compound & space group & case & functional & remark & cell volume per atom [Å^3/atom] & observed \\
\hline
Hg$_3$Ni$_2$Zr & P6/mmm & - & r2SCAN+rVV10 & - & 18.1 & - \\
ordered ZnS$_{0.4}$Se$_{0.2}$Te$_{0.4}$ & R3m & +1% uniaxial strain along [1-100] & Stillinger-Weber (force field) & - & 24.0 & - \\
Br$_4$LiNaSr & Cm & at 3 GPa & DFT-HSE06 & - & 27.3 & - \\
Ag$_4$CuRh & Pmmm & - & DFT-r2SCAN & - & 15.7 & - \\
RuTa$_2$ & I4/mmm & - & SevenNet-l3i5 (machine-learned potential) & - & 16.8 & - \\
BiTeF & P3m1 & - & rVV10 & - & 25.8 & - \\
hexagonal CdS & - & +4.5% biaxial strain in the (0001) plane & DFT-PBEsol & - & 25.8 & unstrained CdS (P63mc): volume 25.12 Å³/atom (diffraction) \\
Ba2RuInO6 & Fm-3m & +1% biaxial strain in the (111) plane & SevenNet-0 (machine-learned potential) & not the ground state & 14.6 & unstrained Ba2RuInO6 (P-3m1): volume 14.34 Å³/atom (diffraction) \\
Cu$_2$LiS$_2$Se$_2$V & P2 & - & DFT-r2SCAN & - & 22.5 & - \\
BiCdInMg & Pmmm & -0.8% uniaxial strain along [001] & DFT-PBEsol & - & 24.7 & - \\
AgO$_3$P & C2/m & - & DFT-r2SCAN & - & 10.9 & AgO3P (P21/c): volume 13.24 Å³/atom (293 K, diffraction) \\
PtPdGeSi & Pmn21 & - & MACE-MPA-0 (machine-learned potential) & - & 15.8 & - \\
wurtzite TeZn & - & - & DFT-r2SCAN & - & 28.6 & volume 27.59 Å³/atom (diffraction) \\
CaLaPdZn2 & C2 & - & DFT-r2SCAN & - & 22.5 & - \\
Nb$_2$PdSi$_2$ & Immm & +1.5% uniaxial strain along [100] & HSE12s & - & 15.1 & - \\
Ti2PdSb3 & P-4m2 & - & MACE-MPA-0 (machine-learned potential) & - & 20.3 & - \\